Calculated properties

We ran r2SCAN on CaMg2Bi2 in P-3m1 and found that its ΔE_f is -0.70 eV/atom.

We ran Meep, on r2SCAN+rVV10 on As5Se8 in F-43m and found that its ER of the wire-grid polarizer (WGP) at 248 nm is 28.5 dB and its transmission of the wire grid at 248 nm is 48 %.

When ScPtAl(0 0 1) surface in Pnma is calculated with r2SCAN, the WF is 3.59 eV.

We ran HSE06 on beta-NaFeO2-type LiGaS2 and found that its theoretical electronic band gap is 4.23 eV. When it is measured, the optical gap is 4.02 eV (at 80 K, from a Tauc plot of absorption, on a single crystal).

When ZrSnO4 in P2/c (temperature: 300) is calculated with r2SCAN, the r2SCAN phonon thermal conductivity κ_ph in the direction of best heat conduction at room temperature is 14.49 W/m·K, the κ_L (avg., isotopically pure, 300 K, r2SCAN-BTE) is 12.78 W/m·K, the τ_4ph⁻¹/τ_tot⁻¹ for heat-carrying modes (r2SCAN-BTE, T = 300 K) is 3.0 %, the Λ at κ_cum/κ_L = 0.5 (r2SCAN phonon BTE, 300 K) is 48.1 nm, the lattice thermal conductivity along the a axis at room temperature from the Boltzmann transport equation with r2SCAN is 13.81 W/m·K and the κ_L along b at room temperature (r2SCAN, phonon BTE) is 10.33 W/m·K.

We ran r2SCAN on the (010) surface of TaW3 in Immm and found that its WF is 4.78 eV.

When In3CrO6 in R-3 is calculated with r2SCAN+DMFT at 600 K with no U on the anions, paramagnetic, at long wavelengths, the static electronic refractive index (DFT+DMFT) is 2.275.

We ran r2SCAN, from the optical spectrum on ThCu2Sn2 in P4/nmm and found that its plasma frequency ω_p of the free electrons is 3.12 eV.

We ran r2SCAN0 on Mg(BrO3)2·H2O in P21/c and found that its static relative permittivity is 4.7.

We ran r2SCAN on MgHfO3 in R-3 (temperature: 600) and found that its LTC in the direction of easiest heat flow at 600 K from the phonon Boltzmann equation at the r2SCAN level is 4.37 W/m·K, its κ_L (avg., isotopically pure, 600 K, r2SCAN-BTE) is 4.38 W/m·K, its τ_4ph⁻¹/τ_tot⁻¹ for heat-carrying modes (r2SCAN-BTE, T = 600 K) is 9.0 %, its Λ at κ_cum/κ_L = 0.5 (r2SCAN phonon BTE, 600 K) is 33.2 nm, its lattice thermal conductivity along the a axis at 600 K from the Boltzmann transport equation with r2SCAN is 4.37 W/m·K and its κ_L along b at 600 K (r2SCAN, phonon BTE) is 4.37 W/m·K.

When PdCu8 in I4/mmm is calculated with r2SCAN, the ΔE_f is -0.04 eV/atom.

When FeZn2 in Cmcm is calculated with r2SCAN, the mean atomic volume is 13.1 Å3/atom.